- delafossite cuprous ferrite (space group #166): r²SCAN max. atomic moment 3.86 μB, μ<sub>0M</sub> 0.00 T, energetic preference for ferromagnetism over the lowest-lying alternative ordering -33.7 meV per magnetic atom [experiment: ordered moment 4.4 μB (delafosite, for Fe), saturation moment per atom 1.25 μB (delafossite, rhombohedral, powder, in a saturating field, 8 K, pulsed-field magnetization)]
- KCrBr<sub>3</sub> (space group #14): r²SCAN E<sub>form</sub> -1.42 eV atom⁻¹